PbB2O3F2 (P31m)
functional: HSE06 hybrid DFT
theoretical band gap: 6.84 eV

RuCu2Al3 (P-3m1)
functional: mBEEF
theoretical band gap: 0.00 eV

FeMnNi3 (Cmcm), external pressure of 7.5 GPa
functional: DFT (PBEsol)
remark: doubtful: it relaxed to a cell whose proportions differ from the given one's by over 8%
theoretical band gap: 0.00 eV

Hf2Ti2MoIr3 (I-4m2), ε_biax = -0.5% in the (001) plane
functional: r2SCAN meta-GGA
theoretical band gap: 0.00 eV

silver aluminum sulfide (Pna21), ε_[001] = +1.5%, uniaxial
functional: AM05
theoretical band gap: 2.05 eV
experimental value: unstrained AgAlS2 (I-42d): band gap 3.13 eV (single crystal, room-temperature gap)

SiHBr3 (P63), at 2 GPa
functional: r²SCANh
theoretical band gap: 5.75 eV

As4Se5 (P21/m)
functional: HSE06+D3
theoretical band gap: 2.12 eV

Nb10Pb7 (P-31m), -2.4% (0001) biaxial strain, out-of-plane dimension fixed
functional: HISS
theoretical band gap: 0.00 eV

AlB2-type chromium diboride, ε_biax = -1.5% in the (0001) plane
functional: DFT (PBEsol)
theoretical band gap: 0.00 eV
experimental value: unstrained CrB2 (P6/mmm): band gap 0 eV (a metal, no gap)

YZn4Ga2 (Cmmm), at 5 GPa
functional: PBEsol+SOC
theoretical band gap: 0.00 eV

Ru4IrCo (P3m1), ε_[11-20] = -1.6%, uniaxial
functional: vdW-DF2
theoretical band gap: 0.00 eV

Rh3Ni5 (I-4m2)
functional: rMS-RPBEl
theoretical band gap: 0.00 eV

LaTiNi2Ge2 (P-3m1)
functional: TM
theoretical band gap: 0.00 eV

Ta4Rh (I4/m)
functional: WC
theoretical band gap: 0.00 eV

TiCl2 (Fmm2)
functional: r²SCAN+D3(BJ)
theoretical band gap: 0.90 eV

ScGaAl2O6 (P-3m1), ε_[0001] = -3%, uniaxial
functional: GW (G0W0 from PBE)
theoretical band gap: 5.43 eV

Ti3NbSi2 (Fmm2)
functional: r2SCAN meta-GGA
theoretical band gap: 0.00 eV

NbOBrI2 (C2/m), ε_biax = +1% in the (010) plane
functional: vdW-DF-C09
theoretical band gap: 0.56 eV

C2H8FN4O4P (Cc)
functional: HSE06+D3
theoretical band gap: 6.68 eV

CoPd2PtTe6 (R-3), external pressure of 0.5 GPa
functional: HSE12s
theoretical band gap: 0.00 eV

Sr2AsI (R-3m)
functional: HISS
theoretical band gap: 2.41 eV

SnSi5 (C222), at the lattice parameters of GeSi5
functional: DFT-LDA
remark: doubtful: the gap is so narrow that the bands may be crossed or inverted
theoretical band gap: 0.09 eV

Ni2ZrTi (C2/m)
functional: HSE06 hybrid DFT
theoretical band gap: 0.00 eV

WMoPd4 (P4/mmm), +4.5% shear strain between [001] and [110]
functional: DFT (PBEsol)
theoretical band gap: 0.00 eV

aluminum tetraoxycarbide (Cmc21), ε_[100] = -1%, uniaxial
functional: v2-sregTM
theoretical band gap: 3.89 eV

CH7N7O4 (Pc), -3% (001) biaxial strain, out-of-plane dimension fixed
functional: HSE06+D3(BJ)
remark: doubtful: the cell isn't fully relaxed
theoretical band gap: 3.75 eV

RbBrF2 (R-3m)
functional: SOGGA
theoretical band gap: 2.86 eV

PtCo2Pd (P3m1), at the lattice parameters of FeCo2Pd
functional: HSE06 hybrid DFT
theoretical band gap: 0.00 eV

BeZnSe2 (Pmc21)
functional: revPBE0
theoretical band gap: 4.21 eV

Rb3RhH6 (Fm-3m), external pressure of 3 GPa
functional: PBEsol+DMFT
theoretical band gap: 3.52 eV

PbZnOTe (P63mc)
functional: evGW0@PBEsol
theoretical band gap: 1.60 eV

MnNiGe (P63/mmc), up-up-down-down spin configuration
functional: HSE06 hybrid DFT
theoretical band gap: 0.00 eV